Calculations on hexagonal sodium strontium antimonide NaSrSb (P63/mmc, no. 194) (+1% uniaxial strain along [1-100]) with SCAN+rVV10 yield a computed band gap of 0.22 eV. Calculations on tetragonal intermetallic Y2TiIr3 (P4/mmm, no. 123) with r2SCAN yield a density of 12.22 g/cm³, a mean distance to the nearest neighbour of 2.804 Å, a lattice constant a of 3.185 Å, a lattice constant c of 10.75 Å and a mean distance from the Ti site to its 8 nearest neighbours of 2.687 Å. With r2SCAN, we obtain for rhombohedral intermetallic Cr2Co3Sn2 (R3m, no. 160) (remark: doubtful) a net moment of 0.78 μB per atom. With PET-OMat-S (machine-learned potential), we obtain for trigonal molybdenum nickel silicide MoNi3Si5 (P3m1, no. 156) (remark: without LO-TO splitting) a top optical phonon of 389 cm⁻¹. Calculations on tetragonal intermetallic Ni5Co2Sn (I4/mmm, no. 139) (at 5 GPa) with HSE03 yield a net moment of 0.88 μB per atom. With optB88-vdW, we obtain for NiPbCl6 (R-3) a shear modulus (Hill average) of 11.65 GPa, a Young's modulus (Hill average) of 31.40 GPa, an elastic constant C11 of 51.76 GPa, an elastic constant C12 of 24.81 GPa and an elastic constant C13 of 25.79 GPa. Calculations on La2OsIrSi4 (Amm2) with SevenNet-0 (machine-learned potential) yield an energy of formation of -0.84 eV per atom. With PBEsol, we obtain for rock-salt ZrN (Fm-3m, no. 225) a bulk modulus of 270 GPa. In experiments on ZrN (Fm-3m), the bulk modulus is 248 GPa. Calculations on cubic intermetallic Ir2AlGa (Fm-3m, no. 225) with PBEsol yield a density of 14.66 g/cm³, a mean distance to the nearest neighbour of 2.606 Å, a lattice constant a of 6.019 Å and a mean distance from the Al site to its 8 nearest neighbours of 2.606 Å. Calculations on hexagonal intermetallic Hf6SnBi2 (P-62m, no. 189) with r2SCAN+SOC yield a volume of 22.7 Å³ per atom. With PBEsol, we obtain for triclinic Cs2H2SSe (P1, no. 1) a computed band gap of 2.85 eV. With HSE06, we obtain for trigonal lanthanum gallium nitride LaGaN2 (P3121, no. 152) (-3.6% uniaxial strain along [0001]) a lattice constant a of 5.715 Å, a lattice constant c of 6.285 Å, a density of 6.631 g/cm³, a mean distance to the nearest neighbour of 2.043 Å, a shortest distance from La to its first shell of neighbours of 2.479 Å and a longest distance from La to its first shell of neighbours of 2.499 Å. Calculations on low-temperature orthorhombic CuLa2O4 (+1.5% uniaxial strain along [010]) with r2SCAN yield a lattice constant a of 5.293 Å, a lattice constant b of 13.32 Å, a lattice constant c of 5.438 Å, a density of 7.023 g/cm³, a mean distance to the nearest neighbour of 2.159 Å and a shortest distance from O to its first shell of neighbours of 1.902 Å. Experimentally, CuLa2O4 (Cmce) has a = 3.8 Å (on the paper's own axes). Experimentally, unstrained CuLa2O4 (Cmce) has a density of 7.03 g/cm³ (single crystal, annealed in N2). With r2SCAN, we obtain for tetragonal intermetallic Pt4Pd5 (I4/mmm, no. 139) (at 2 GPa) a density of states within about 0.2 eV of the Fermi level of 1.331 states/eV per atom. Calculations on tetragonal intermetallic Ti2TaW5 (P42/mmc, no. 131) with EAM (force field) (remark: without LO-TO splitting) yield a top optical phonon of 288 cm⁻¹. With r2SCAN, we obtain for B19 RhMo (+2% biaxial strain in the (100) plane, other dimensions held) a density of states within about 0.2 eV of the Fermi level of 0.839 states/eV per atom, a mean Fermi velocity of 4.807 10⁵ m/s, an energy relative to the unstrained cell of 21.95 meV/atom and a mean in-plane stress, positive in tension of 11.78 GPa. With evGW0@PBEsol, we obtain for rhombohedral Ag4Sc4Te7Se (R3m, no. 160) a computed band gap of 1.27 eV. Calculations on triclinic C46H44N6Se2 (P-1, no. 2) with rVV10 (remark: doubtful) yield a hole mass (harmonic mean over directions) of 0.948 m_e. Calculations on trigonal tin yttrium sulfide SnY4S7 (P-3m1, no. 164) (at 0.5 GPa) with HSE06 yield a computed smallest direct gap of 2.087 eV. With PBEsol, we obtain for trigonal CrTa2Ge3C6 (P3m1, no. 156) a volume of 12.4 Å³ per atom. With MACE-MPA-0 (machine-learned potential), we obtain for rhombohedral intermetallic PuAl3 (R-3m, no. 166) (+2.4% uniaxial strain along [11-20]) (remark: not the ground state) an energy relative to the unstrained cell of 3.310 meV/atom and a uniaxial stress, positive in tension of 2.194 GPa. Calculations on monoclinic vanadium niobium oxide VNbO4 (P21/m, no. 11) (+6.75% shear strain between [001] and [100]) with LDA yield a density of states within about 0.4 eV of the Fermi level of 0.418 states/eV per atom, a spin polarisation near the Fermi level of 51.26 % and a largest spin moment on one atom of 1.112 μB. With r2SCAN+D3(BJ), we obtain for rhombohedral Sc4Se3Te3 (R-3m, no. 166) a density of 4.945 g/cm³, a mean distance to the nearest neighbour of 2.761 Å, a lattice constant a of 3.984 Å, a lattice constant c of 58.61 Å and a mean distance from the Sc site to its 6 nearest neighbours of 2.831 Å. Calculations on Fe4SnC2Se (P-6m2) with WC (remark: doubtful: it includes the strain energy of another functional's geometry) yield an energy of formation of 0.14 eV per atom.